First-principles data

Ba2TiSnO6 (P4/mmm) by r²SCAN (remark: doubtful: it includes the strain energy of another functional's geometry) → heat of formation -2.9 eV atom⁻¹
Ni-Fe compound Ni3Fe (#166) by MACE-MPA-0 (machine-learned potential) → average volume per atom 11 Å^3/atom [measured: Ni3Fe (Pm-3m): volume 11.14 Å³/atom (diffraction)]
Li8HfO6 (R-3) by HSE06@PBE → theoretical lowest direct band-gap energy E_dir 7.201 eV
Li4SrSe2Br2 (#123), +1.5% strain applied along the [110] axis by PW91 → m_h* (harmonic average over directions) 0.850 m0
Si3Ge5 (#215), (001)-plane biaxial strain: +0.5% by PBE → strain energy 0.496 meV atom⁻¹, half-trace of the in-plane stress tensor (compression negative) 0.702 GPa
GeSi5N8 (#6) by GLLB-SC → m_h* (harmonic average over directions) 1.172 m0
VOBrI, 2D form, in the unit cell of NbOBrI by PBE → ionization potential (IP) 5.5 eV
strontium tin zirconium oxide (SrSnZr2O6) (#123) by PBE → D_calc 5.535 g/cm³, average nearest-neighbor distance 2.257 Å, lattice constant a 4.173 Å, unit cell dimension c 8.352 Å, average nearest-neighbor distance at the 12-coordinate Sr site 2.930 Å
skutterudite NiSb3 by PBEsol → D(E) averaged from about 0.4 eV below to about 0.4 eV above E_F 0.526 states/eV per atom
magnesium scandium lutetium oxide (MgScLuO4) (#107) by PBEsol → heat of formation -3.1 eV atom⁻¹
Pt3RuSiGe3 (#6) by PBE → D(E) averaged from about 0.2 eV below to about 0.2 eV above E_F 0.209 states/eV per atom
indium oxide (In2O) (#224) by r²SCAN → D(E) averaged from about 0.2 eV below to about 0.2 eV above E_F 0.442 states/eV per atom
α-Zr (#194), +1% strain applied along the [11-20] axis by PBE → average volume per atom 23 Å^3/atom [measured: unstrained Zr (P63/mmc): volume 23.28 Å³/atom (diffraction)]
calcium cadmium fluoride (CaCdF4) (#166), (10-10)-plane biaxial strain: +0.75% by LDA → strain energy 0.679 meV atom⁻¹, half-trace of the in-plane stress tensor (compression negative) 1.181 GPa
Pb2FeI6 (Fm-3m) by PBEsol (remark: doubtful) → D(E) averaged from about 0.2 eV below to about 0.2 eV above E_F 0.268 states/eV per atom
Heusler TiCo2Sn (#225) by PBE → maximum site-projected spin moment 1.068 μB, Voigt-Reuss-Hill Poisson ratio ν_VRH 0.298, longitudinal wave velocity of the polycrystalline aggregate 5.676 km s⁻¹, S-wave velocity of the polycrystalline material 3.046 km s⁻¹, θ_D from the mean sound velocity 419.0 K [measured: ordered moment 1.03 μB (for Co, Moment per Co)]
gallium aluminum arsenide (Ga3Al5As8) (#156), (11-20)-plane biaxial strain: +1.2% by LDA → m_h* (harmonic average over directions) 0.176 m0, strain energy 3.127 meV atom⁻¹, half-trace of the in-plane stress tensor (compression negative) 1.851 GPa
Cs2CdSnBr5Cl (#38), in the unit cell of Cs2PbSnBr5Cl by HSE06@PBE → theoretical energy band gap 1.5 eV
W4S3Se2Te3 (#6), (001)-plane biaxial strain: -1.5% by r²SCAN+rVV10 → first-shell Se bond distance (max.) 2.566 Å, lattice strain Δd/d_0 of the (001) planes 1.175 %
Ag2As2SnS6 (#147) by PBE (remark: without LO-TO splitting) → highest-frequency Γ mode without LO–TO splitting 360 cm^-1
strontium niobium sulfide (Sr3Nb2S7) (#12), at p = 1.5 GPa by PBEsol → first-shell S bond distance (max.) 2.452 Å, volumetric strain -1.827 %
ZrSiC2 (#186), (0001)-plane biaxial strain: -3% by revPBE → m_e* 0.45 m0
H4MgCdO4, 2D form, +1% in-plane biaxial strain by PBE → m_e* 0.50 m0
Al3Sb2P (#119) by PET-OMat-S (machine-learned potential) → average volume per atom 27 Å^3/atom
YGaS2H2 (Pmm2) by PET-MAD-S 1.6 (machine-learned potential) → heat of formation -0.7 eV atom⁻¹
Pb2TiSnO6 (P4/mmm), on the lattice of Ca2TiSnO6 by PBEsol → average nearest-neighbor distance 2.100 Å, average nearest-neighbor distance at the 12-coordinate Pb site 2.785 Å
MgSiP2O8 (#38) by HSE06@PBE → theoretical energy band gap 5.6 eV
cobalt ruthenium silicide (CoRu3Si8) (#47) by MACE-MPA-0 (machine-learned potential) (remark: doubtful: it relaxed to a cell whose proportions differ from the given one's by over 8%) → heat of formation -0.4 eV atom⁻¹
4H-SiC (#186), P63mc (form 1) before relaxation by HSE06 → theoretical lowest direct band-gap energy E_dir 4.449 eV [measured: SiC (3C, F-43m): smallest direct gap 5.8 eV (X5v-X1c critical point transition, assigned with band calculation, reflectivity)]
TiSiC2 (P-4m2) by r²SCAN → average volume per atom 12 Å^3/atom
Ti-Ta-Nb-Al compound TiTaNbAl9 (#42), under +4.5% shear between [001] and [010] by r²SCAN → average nearest-neighbor distance 2.693 Å, minimum first-shell coordination distance d_min of Ta 2.707 Å, first-shell Ta bond distance (max.) 2.924 Å
Zn3S2Se (#44), (010)-plane biaxial strain: -1% by revPBE → average volume per atom 22 Å^3/atom